PBE+D3(BJ) predicts that a sheet of BiSbSe3 has a lattice constant a of 4.059 angstrom, a mean nearest-neighbor separation of 2.857 angstrom and a distance between the outermost atomic planes of 6.972 angstrom.
r2SCAN+D3(BJ) predicts that a free-standing 2D crystal of gallium(II) selenide (GaSe) (double layer, 180° relative rotation, Se facing a hollow of the other layer) has a lattice constant a of 3.754 angstrom, a mean nearest-neighbor separation of 2.445 angstrom, a distance between the outermost atomic planes of 12.77 angstrom and a spacing d between monolayer centers in the bilayer of 8.016 angstrom.
r2SCAN predicts that WMo2 (Fmmm) has a lattice constant a of 3.155 angstrom, a unit cell dimension b of 4.474 angstrom, a unit cell dimension c of 13.37 angstrom, a ρ of 13.22 g/cm^3, a mean nearest-neighbor separation of 2.729 angstrom and an average distance between W and its 8 nearest neighbours of 2.735 angstrom.
PBEsol predicts that titanium(II) selenide (TiSe) (Pnma) has a lattice constant a of 6.395 angstrom, a unit cell dimension b of 3.407 angstrom, a unit cell dimension c of 6.169 angstrom, a ρ of 6.269 g/cm^3, a mean nearest-neighbor separation of 2.511 angstrom and an average distance between Se and its 6 nearest neighbours of 2.600 angstrom. As measured, it has a = 6.462, b = 3.494, c = 6.222 Å (diffraction, on the paper's own axes).
rev-vdW-DF2 gives a free-standing 2D crystal of Cr2Se2Te (180°-twisted bilayer, Te-on-Se stacking) a lattice constant a of 3.659 angstrom, a mean nearest-neighbor separation of 2.579 angstrom, a distance between the outermost atomic planes of 16.03 angstrom and a spacing d between monolayer centers in the bilayer of 9.923 angstrom.
PBE gives ordered CdSe0.5Te0.5 (P3m1) a lattice constant a of 4.532 angstrom, a unit cell dimension c of 7.419 angstrom, a ρ of 5.429 g/cm^3, a mean nearest-neighbor separation of 2.734 angstrom and an average distance between Se and its 4 nearest neighbours of 2.724 angstrom.
PBE+D3(BJ) predicts that a free-standing 2D crystal of MoSSe has a lattice constant a of 3.215 angstrom, a mean nearest-neighbor separation of 2.447 angstrom and a distance between the outermost atomic planes of 3.245 angstrom.
PBE predicts that ordered KPbP0.5Sb0.5 (P3m1) has a lattice constant a of 4.436 angstrom, a unit cell dimension c of 12.72 angstrom, a ρ of 4.944 g/cm^3, a mean nearest-neighbor separation of 3.063 angstrom and an average distance between Pb and its 3 nearest neighbours of 2.910 angstrom.
PBE+D3(BJ) predicts that a free-standing 2D crystal of GeSSe (bilayer, 180° twist, Se on top of Se) has a lattice constant a of 3.512 angstrom, a mean nearest-neighbor separation of 2.481 angstrom, a distance between the outermost atomic planes of 8.692 angstrom and a spacing d between monolayer centers in the bilayer of 5.787 angstrom.
PBE gives Tc (Fm-3m) a lattice constant a of 3.868 angstrom, a ρ of 11.23 g/cm^3, a mean nearest-neighbor separation of 2.735 angstrom and an average distance between Tc and its 12 nearest neighbours of 2.735 angstrom. When Tc (P63/mmc) is measured, the density is 11.5 g/cm³ (at STP).
PBE predicts that ordered Sn0.5Ge0.5Se2 (I-4) has a lattice constant a of 6.191 angstrom, a unit cell dimension c of 10.03 angstrom, a ρ of 4.383 g/cm^3, a mean nearest-neighbor separation of 2.426 angstrom and an average distance between Ge and its 4 nearest neighbours of 2.394 angstrom.
r2SCAN+D3(BJ) predicts that a free-standing 2D crystal of SnSSe (bilayer, 0° twist, Se atop S) has a lattice constant a of 3.735 angstrom, a mean nearest-neighbor separation of 2.626 angstrom, a distance between the outermost atomic planes of 9.876 angstrom and a spacing d between monolayer centers in the bilayer of 6.832 angstrom.
rev-vdW-DF2 gives a free-standing 2D crystal of SrPbPI (bilayer, 0° twist, Pb atop I) a lattice constant a of 4.288 angstrom, a mean nearest-neighbor separation of 2.996 angstrom, a distance between the outermost atomic planes of 14.53 angstrom and a spacing d between monolayer centers in the bilayer of 9.257 angstrom.
PBEsol predicts that Sr2ScReO6 (Fm-3m) has a lattice constant a of 7.972 angstrom, a ρ of 6.587 g/cm^3, a mean nearest-neighbor separation of 2.122 angstrom and an average distance between Sr and its 12 nearest neighbours of 2.819 angstrom.
PBE+D3(BJ) gives a sheet of GaS (two layers, parallel, S over S) a lattice constant a of 3.603 angstrom, a mean nearest-neighbor separation of 2.356 angstrom, a distance between the outermost atomic planes of 13.02 angstrom and a spacing d between monolayer centers in the bilayer of 8.349 angstrom.
PBE predicts that ordered PbS0.25Se0.25Te0.5 (Pm) has a lattice constant a of 4.616 angstrom, a unit cell dimension b of 4.491 angstrom, a unit cell dimension c of 12.65 angstrom, a ρ of 7.569 g/cm^3, a mean nearest-neighbor separation of 3.021 angstrom and a conventional unit cell angle β of 90.34 degrees.
r2SCAN predicts that ordered Sn0.5Ge0.5 (R-3m) has a lattice constant a of 4.336 angstrom, a unit cell dimension c of 21.48 angstrom, a ρ of 5.451 g/cm^3, a mean nearest-neighbor separation of 2.627 angstrom and an average distance between Ge and its 4 nearest neighbours of 2.615 angstrom.
PBE+D3(BJ) gives a free-standing 2D crystal of Ge2P2Te a lattice constant a of 3.607 angstrom, a mean nearest-neighbor separation of 2.428 angstrom and a distance between the outermost atomic planes of 7.708 angstrom.
PBE+D3(BJ) gives ordered SnSSe0.75Te0.25 (P3m1) a lattice constant a of 3.766 angstrom, a unit cell dimension c of 23.92 angstrom, a ρ of 5.468 g/cm^3, a mean nearest-neighbor separation of 2.669 angstrom and an average distance between Sn and its 6 nearest neighbours of 2.686 angstrom.
PBEsol predicts that Pt2GeSi (Pmn21) has a lattice constant a of 3.626 angstrom, a unit cell dimension b of 5.710 angstrom, a unit cell dimension c of 6.001 angstrom, a ρ of 13.12 g/cm^3, a mean nearest-neighbor separation of 2.458 angstrom and an average distance between Pt and its 10 nearest neighbours of 2.703 angstrom.
PBE+D3(BJ) predicts that a sheet of InS (two layers, parallel, S over In) has a lattice constant a of 3.870 angstrom, a mean nearest-neighbor separation of 2.532 angstrom, a distance between the outermost atomic planes of 13.23 angstrom and a spacing d between monolayer centers in the bilayer of 8.051 angstrom.
PBE+D3(BJ) predicts that a free-standing 2D crystal of tin(IV) sulfide (SnS2) (two monolayers in the same orientation, sulfur above sulfur) has a lattice constant a of 3.662 angstrom, a mean nearest-neighbor separation of 2.583 angstrom, a distance between the outermost atomic planes of 9.563 angstrom and a spacing d between monolayer centers in the bilayer of 6.593 angstrom.
r2SCAN+D3(BJ) predicts that a free-standing 2D crystal of MoSTe (bilayer, 0° twist, Te atop Mo) has a lattice constant a of 3.352 angstrom, a mean nearest-neighbor separation of 2.520 angstrom, a distance between the outermost atomic planes of 10.02 angstrom and a spacing d between monolayer centers in the bilayer of 6.669 angstrom.
PBEsol predicts that W3Re (P2/m) has a lattice constant a of 2.720 angstrom, a unit cell dimension b of 4.435 angstrom, a unit cell dimension c of 5.192 angstrom, a ρ of 19.87 g/cm^3, a mean nearest-neighbor separation of 2.707 angstrom and a conventional unit cell angle β of 100.1 degrees.
PBEsol predicts that ordered Ba0.5Sr0.5HfO3 (Fm-3m) has a lattice constant a of 8.252 angstrom, a ρ of 8.012 g/cm^3, a mean nearest-neighbor separation of 2.234 angstrom and an average distance between Hf and its 6 nearest neighbours of 2.063 angstrom.
rVV10 gives a free-standing 2D crystal of PbGeSe2Te (bilayer, 180° twist, Se on top of Se) a lattice constant a of 4.235 angstrom, a mean nearest-neighbor separation of 2.789 angstrom, a distance between the outermost atomic planes of 16.69 angstrom and a spacing d between monolayer centers in the bilayer of 9.605 angstrom.
PBE+D3(BJ) gives a free-standing 2D crystal of ordered In0.5Ga0.5S (bilayer, 0° twist, S atop In) a lattice constant a of 3.727 angstrom, a mean nearest-neighbor separation of 2.447 angstrom, a distance between the outermost atomic planes of 12.85 angstrom and a spacing d between monolayer centers in the bilayer of 7.902 angstrom.
PBE+D3(BJ) predicts that a sheet of HfS2 (two layers, parallel, S over S) has a lattice constant a of 3.606 angstrom, a mean nearest-neighbor separation of 2.539 angstrom, a distance between the outermost atomic planes of 9.234 angstrom and a spacing d between monolayer centers in the bilayer of 6.326 angstrom.
rev-vdW-DF2 predicts that a free-standing 2D crystal of tungsten(IV) oxide (WO2) has a lattice constant a of 2.830 angstrom, a mean nearest-neighbor separation of 2.051 angstrom and a distance between the outermost atomic planes of 2.478 angstrom.
r2SCAN+rVV10 gives a free-standing 2D crystal of boron monophosphide (BP) (double layer, 180° relative rotation, B facing a hollow of the other layer) a lattice constant a of 3.198 angstrom, a mean nearest-neighbor separation of 1.846 angstrom, a distance between the outermost atomic planes of 3.959 angstrom and a spacing d between monolayer centers in the bilayer of 3.959 angstrom.
PBE+D3(BJ) gives a free-standing 2D crystal of Bi2Se2Te (bilayer, 0° twist, Se atop Bi) a lattice constant a of 4.205 angstrom, a mean nearest-neighbor separation of 2.941 angstrom, a distance between the outermost atomic planes of 17.38 angstrom and a spacing d between monolayer centers in the bilayer of 10.08 angstrom.
r2SCAN+D3(BJ) predicts that a sheet of Bi2SeTe2 (two layers, turned 180°, Te over Te) has a lattice constant a of 4.297 angstrom, a mean nearest-neighbor separation of 3.018 angstrom, a distance between the outermost atomic planes of 17.74 angstrom and a spacing d between monolayer centers in the bilayer of 10.34 angstrom.